First-principles data

formula & symmetry & measured & functional & atomic volume [Å³/atom] \\
\hline
Zn3GeAs2S2 & P-4m2 & - & DFT (r2SCAN) & 21.1 \\
Rh$_{6}$Na$_{11}$KF$_{36}$ & R3, no. 146 & - & DFT (r2SCAN) & 13.1 \\
rhodium sesquioxide (Rh$_{2}$O$_{3}$) & R$\bar{3}$c, no. 167 & - & hybrid DFT (HSE06) & 10.4 \\
SiAsSe & Pnna, no. 52 & - & HSE06+D3 & 23.0 \\
CuAgSrTe$_{2}$ & Pnma, no. 62 & - & HSE06+D3 & 25.0 \\
Bi$_{2}$Ba$_{2}$O$_{5}$ & P2$_{1}$/m, no. 11 & - & r²SCAN+U & 21.5 \\
Al$_{2}$Fe$_{3}$Si$_{3}$O$_{12}$ & Cc, no. 9 & Al2Fe3Si3O12 (Ia-3d): volume = 9.54 Å³/atom (100 K, diffraction) & r²SCAN+U & 9.6 \\
HfCs$_{12}$SiTe$_{2}$F$_{16}$ & Cmmm, no. 65 & - & r²SCAN+rVV10 & 26.0 \\